DFT-r2SCAN gives VO (Pmmn) a r2SCAN full-QHA average linear CTE at room temperature of 8.4 10⁻⁶/K and a degree of cancellation of the positive thermal expansivity contribution by negative-γ phonon modes at room temperature (r2SCAN meta-GGA) of 1 %. Meep, on r2SCAN+U with the gap of HSE06 gives Mg2VO3 (Immm) a WGP extinction ratio at λ = 193 nm of 1.4 dB and an optical transmittance of the wire grid at a wavelength of 193 nm of 88 %. DFT-r2SCAN gives the (001) surface plane of strontium niobium oxide Sr2NbO4 (I4/mmm) a work function Φ of 2.1 eV. DFT-r2SCAN predicts that the Hf-Ru compound Hf3Ru2 (P4/mmm) has a ΔE_f of -0.7 eV atom⁻¹. r2SCAN+U with independent particles and r2SCAN+U's gap, at 589 nm gives Rb4V2O7 (C2/m) (gap: own, wavelength: 589, thickness: 300) a refractive index at 589 nm (for photon energies below the direct gap) of 1.89 and a birefringence Δn at 589 nm for a photon energy below the direct gap of 0.120. DFT-r2SCAN predicts that the bismuth iron oxide Bi3FeO7 (P2_1) has a cell volume per atom of 14 Å³ per atom. In the lab, RuTe2 (Pnnm) shows a volume of 22.66 Å³/atom (diffraction). DFT-r2SCAN predicts that the ruthenium telluride RuTe2 (C2/m) (NM calculation) has a cell volume per atom of 24 Å³ per atom. r2SCAN+rVV10 predicts that Li2P2S6 (P21/c) has a ρ_calc of 2.18 g cm⁻³, an energy relative to competing phases of 16 meV atom⁻¹ and an E_coh per atom of 3.56 eV atom⁻¹. r2SCAN+U gives huntite-type GdCr3(BO3)4 a shear modulus of elasticity of 74 GPa and a modulus of elasticity in tension of 196 GPa. DFT-HSE06 gives AlICl2 (C2/m) a theoretical E_gap of 4.8 eV. DFT-r2SCAN gives the terbium copper oxide TbCuO2 (R-3m) a κ_lat along the a axis at room temperature from the phonon Boltzmann equation in r2SCAN of 15.71 W m⁻¹ K⁻¹, a component of the lattice thermal conductivity tensor along b at room temperature (DFT-r2SCAN, BTE) of 15.71 W m⁻¹ K⁻¹, a κ_L along c at room temperature (r2SCAN-BTE) of 16.33 W m⁻¹ K⁻¹, a phonon mean free path at 50% cumulative lattice thermal conductivity at room temperature (BTE, r2SCAN) of 134.3 nm, an isotropic average of the lattice thermal conductivity tensor at room temperature without isotopic disorder (phonon Boltzmann equation, r2SCAN meta-GGA) of 16.01 W m⁻¹ K⁻¹ and a r2SCAN BTE 4ph share of heat-carrying phonon scattering at room temperature of 17.6 %. strained cells' levels (r2SCAN, without spin-orbit coupling) gives cubic CdIn2S4 a CBM deformation potential E_def of 6.7 eV. DFT-r2SCAN gives Ru6Ga5Ge (Cmmm) a total magnetic moment per atom of 0.0 μ_B/atom. r2SCAN with the gap of G0W0@r2SCAN, with independent particles gives the sodium lead bismuth oxide NaPb2BiO6 (R3) (gap: G0W0, wavelength: 633, pitch: 285, height: 316) an index of refraction of the film at 633 nm of 2.97 and a film extinction coefficient at 633 nm of 0.00. DFT-r2SCAN gives Sc3S4 (I-43d) a cell volume per atom of 18 Å³ per atom. Boltzmann equation in PET-MAD, on a structure that the potential relaxed and DFT didn't predicts that the magnesium selenide MgSe (Fm-3m) (temperature: 300, grain: 20) has an orientationally averaged lattice thermal conductivity κ_lat with grain-boundary scattering (d = 20 nm, T = 300 K, ML potential, BTE) of 3.42 W m⁻¹ K⁻¹. an optimally tuned hybrid (PBE-based, with a spin-orbit correction) predicts that the rubidium magnesium aluminum fluoride RbMgAlF6 (Imma) has an excess of the minimum direct energy gap over E_g as predicted by the optimally tuned hybrid of 0.20 eV. DFT-HSE06 gives AgBC4N4 (P-43m) a theoretical E_gap of 5.9 eV. Boltzmann equation in the hybrid HSE06 predicts that the yttrium zirconium oxide Y4Zr3O12 (P-1) has a wave-like tunneling fraction of κ_L at room temperature from the Boltzmann transport equation with HSE06 of 9.47 %, an anisotropy factor κ_lat(max)/κ_lat(min) at room temperature from the BTE with the HSE06 hybrid functional of 1.34, a smallest principal value of the HSE06 BTE lattice thermal conductivity tensor at room temperature of 5.34 W m⁻¹ K⁻¹, a mean relative phonon linewidth at room temperature (BTE, HSE06) of 2.16 % and a HSE06 lattice thermal conductivity κ_lat at room temperature, averaged over x, y and z of 6.2 W m⁻¹ K⁻¹. DFT-r2SCAN gives the barium ruthenium germanide BaRu2Ge2 (Fddd) a cell volume per atom of 22 Å³ per atom. r2SCAN+rVV10 predicts that Mn5Ge3 (P63/mcm) has a ΔE_f of -0.2 eV atom⁻¹. DFT-r2SCAN gives the (01-15) surface of Tm3MgRh4 (R-3m) a work function Φ of 3.6 eV. DFT-r2SCAN predicts that TiCoGe (P-62m) has a maximum magnetic moment on an individual atom of 1.17 μB, a saturation magnetization of 0.00 T, a magnitude of the spin polarisation P at the Fermi energy of 0.00 % and an energy of the lowest non-ferromagnetic order relative to the ferromagnetic state of -81 meV per magnetic atom. r2SCAN+rVV10 predicts that AgPt2Se3 (P-3m1) has a cell volume per atom of 20 Å³ per atom. r2SCAN+D4 predicts that the (101) surface of SiSe (Pnma) has an ionization potential of 4.3 eV. HSE06+D3 predicts that BiClF8 (P-1) has a theoretical direct gap E_g^dir of 4.60 eV, a ρ_calc of 4.15 g cm⁻³ and an energy relative to competing phases of -18 meV atom⁻¹. DFT-HSE06 gives the thallium zinc chloride Tl6ZnCl8 (Fm-3m) a ΔE_f of -1.1 eV atom⁻¹. DFT-r2SCAN gives the Ti-Mn compound Ti2Mn (Fd-3m) a shear modulus of elasticity of 41 GPa and a modulus of elasticity in tension of 108 GPa. DFT-r2SCAN predicts that Cs2HgBr4 (P21/c) has a ρ_calc of 4.50 g cm⁻³, an energy relative to competing phases of -3 meV atom⁻¹ and an E_coh per atom of 2.46 eV atom⁻¹. r2SCAN+rVV10 predicts that Bi2TeS2 (R-3m) (temperature: 300) has a κ_L along c at room temperature (r2SCAN-BTE) of 0.77 W m⁻¹ K⁻¹. r2SCAN+rVV10 predicts that the Na-Sr-Hg compound NaSrHg (Pnma) has a ρ_calc of 5.37 g cm⁻³, an energy relative to competing phases of 51 meV atom⁻¹, an E_coh per atom of 1.62 eV atom⁻¹ and a N(E_F) of 0.59 per eV per atom. In the lab, HgGa2Se4 (I-4) shows a band gap of 1.95 eV (single crystal, photoelectric measurements). r2SCANh gives defect chalcopyrite HgGa2Se4 (I-4) a theoretical E_gap of 1.9 eV.